Simulation summary

At the PBEsol level, Mo<sub>3</sub>O<sub>12</sub>W (Cm, no. 8) (+2.4% (001) biaxial strain) (remark: without LO-TO splitting) shows a top optical phonon of 1000 cm⁻¹.
According to DD-RSH-CAM, SnH4 (I-43m) has a theoretical band gap of 8.91 eV.
According to r2SCAN, AgCNS (Pnnm, no. 58) (+1.5% (001) biaxial strain) (remark: without LO-TO splitting) has a top optical phonon of 2177 cm⁻¹. Measurements on unstrained AgCNS (C2/c) find a highest zone-centre phonon of 2150 cm⁻¹ (powder, Raman).
According to HSE03, GePb<sub>3</sub>Ti<sub>4</sub>Y<sub>4</sub> (I4mm, no. 107) has a net moment of 0.22 μB per atom.
At the HSE06 level, O<sub>6</sub>ScSr<sub>2</sub>Ta (P4/mmm, no. 123) (using the Ba<sub>2</sub>ScTaO<sub>6</sub> cell parameters) shows a theoretical band gap of 4.57 eV.
At the HSE06 level, Cu<sub>2</sub>HgS<sub>2</sub>SeSiTe (Cm, no. 8) (-0.5% [100] uniaxial strain) shows a longest distance from Se to its first shell of neighbours of 2.605 Å and a mean transverse strain of 0.133 %.
At the r2SCAN+D3(BJ) level, SSeZr (P6<sub>3</sub>mc, no. 186) shows a theoretical smallest direct gap of 1.535 eV.
At the LDA+U level, Cu<sub>3</sub>Se<sub>3</sub>TeV (R3m, no. 160) shows an elastic Debye temperature of 230.2 K.
According to LDA, Hf2NbSe6 (R-3) has a volume of 22.0 Å³ per atom.
At the PET-OMAD-S (machine-learned potential) level, InSc<sub>3</sub> (P6<sub>3</sub>/mmc, no. 194) (using the Ti<sub>3</sub>In cell parameters) shows a lowest optical phonon at the zone centre (negative if imaginary) of 136.4 cm⁻¹.
At the r2SCAN level, HfSi<sub>6</sub>TiW (P2, no. 3) shows a volume of 14.4 Å³ per atom.
At the HSE12s level, CaMgZn (I4mm) (remark: doubtful: it relaxed to a cell whose proportions differ from the given one's by over 8%) shows a volume of 24.9 Å³ per atom.